DFT results

With HSEsol+SOC, we obtain for rhombohedral ordered Ga₀.₇₅Al₀.₂₅N (R3m) a volume of 10.9 Å³ per atom.
With hybrid DFT (HSE06), we obtain for tetragonal InGa₂Zn (P4/mmm) (remark: doubtful: it relaxed to a cell whose proportions differ from the given one's by over 8%) an E_form of 0.13 eV atom⁻¹.
Calculations on Ni6SiAs (P4/mmm) with PET-OMat-S (machine-learned potential) yield a volume of 11.1 Å³ per atom.
Calculations on Co6Zn3SnPb2 (Immm) with MACE-MPA-0 (machine-learned potential) yield a bulk modulus K of 131 GPa.
Calculations on tetragonal Sc₃Ir₂Ag (P4/mmm) with DFT-PBEsol (remark: doubtful) yield a DOS near E_F (about ±0.2 eV) of 0.440 states/eV per atom.
Calculations on tetragonal MgAg₂SiTe₄ (I-4) with hybrid DFT (HSE06) yield a theoretical direct gap E_g,dir of 1.803 eV and a harmonic average of the effective mass of holes over crystal directions of 0.390 m₀.
Calculations on triclinic GaClBr₂ (P1) (in the unit cell of InClBr₂) with HSE06+D3(BJ) yield a theoretical electronic band gap of 3.59 eV.
Calculations on Ba2HfTaO6 (Fm-3m) with DFT-PBEsol yield a bulk modulus K of 185 GPa.
With hybrid DFT (HSE06), we obtain for cubic V (Fd-3m) a volume of 13.3 Å³ per atom. Measurements on V (Im-3m) find a volume of 13.85 Å³/atom (diffraction).
Calculations on monoclinic ZrTa₃SiGe₃Te₄ (Cm) with r2SCAN+D3(BJ) yield a mean nearest-neighbour (NN) distance of silicon for a coordination number of 8 of 2.618 Å and a mean nearest-neighbour (NN) distance of germanium for a coordination number of 8 of 2.634 Å.
With MS0, we obtain for tetragonal Cu₂InGaS₄ (I-4) an E_form of -0.54 eV atom⁻¹.
Calculations on Sr2CdBi2 (Cmc21) with r2SCAN+D3(BJ)-ATM+SOC yield an E_form of -0.88 eV atom⁻¹.
Calculations on trigonal RbHgBiBr₆ (P312) with MACE-MPA-0 (machine-learned potential) yield a bulk modulus K of 9 GPa.
Calculations on cubic In₃BN₄ (P-43m) with hybrid DFT (HSE06) yield an E_form of 0.09 eV atom⁻¹.
With hybrid DFT (HSE06), we obtain for monoclinic Ag₂CdGeSe₃Te (Cm) ((010) biaxial strain, ε = +1.6%) a volume of 28.5 Å³ per atom.
Calculations on Al3As2Sb (P3m1) with hybrid DFT (HSE06) yield a theoretical direct gap E_g,dir of 1.478 eV.
Calculations on La3AuZn2 (P4/mmm) with PET-OMAD-S (machine-learned potential) (remark: doubtful: it relaxed to a cell whose proportions differ from the given one's by over 8%) yield a shear modulus (VRH average) of 13.55 GPa, an aggregate Young's modulus Y (VRH) of 37.55 GPa, an elastic stiffness c11 of 70.92 GPa, an elastic stiffness c12 of 61.94 GPa, an elastic stiffness c13 of 47.65 GPa and an elastic stiffness c33 of 54.09 GPa.
Calculations on orthorhombic ordered Ge₀.₂₅Si₀.₇₅O₂ (Cmmm) with rigid-ion Morse (force field) yield a volume of 8.6 Å³ per atom.
Calculations on BaAl2S4 (I422) with TASK yield a theoretical direct gap E_g,dir of 5.610 eV. In the lab, BaAl2S4 (cubic, Pa-3) shows a band gap of 4.1 eV.
With r2SCAN+D3(BJ), we obtain for orthorhombic Ni₂CuAgC₈N₈ (Amm2) a net magnetization of 0.10 μ_B/atom.
Calculations on tetragonal Li₂InGaO₄ (I-4) with MACE-MPA-0 (machine-learned potential) yield a bulk modulus K of 83 GPa.
Calculations on zinc-blende SiGe (F-43m) (+3.6% uniaxial strain along [001], other dimensions held) with DFT (r2SCAN) (remark: without LO-TO splitting) yield a highest phonon wavenumber at q = 0 (without LO–TO splitting) of 401 cm-1. Experiment gives Si0.5Ge0.5 (diamond-type random alloy, Fd-3m) a highest zone-centre phonon of 490 cm⁻¹ (film, 300 K, Raman scattering).
With DFT (r2SCAN), we obtain for MgCd3S3Te (Pmn21) (on the lattice of MgHg3S3Te) (remark: without LO-TO splitting) a highest phonon wavenumber at q = 0 (without LO–TO splitting) of 329 cm-1.
With r2SCAN-L, we obtain for tetragonal SrGeP₂ (I-42d) a harmonic average of the effective mass of holes over crystal directions of 0.373 m₀.